DFT results

DFT-LDA predicts that HfSeTe in P-3m1, No. 164 (remark: doubtful: it includes the strain energy of another functional's geometry) has an E_f of -1.05 eV/atom.
PET-MAD-S 1.6 (machine-learned potential) predicts that MoTe2 in P21/m (remark: doubtful: it includes the strain energy of another functional's geometry) has an E_f of -0.29 eV/atom. Measurements on it find a formation enthalpy of -84 kJ/mol, or -0.2902 eV/atom (powder, 298.15 K, quoted from O'Hare and Hope).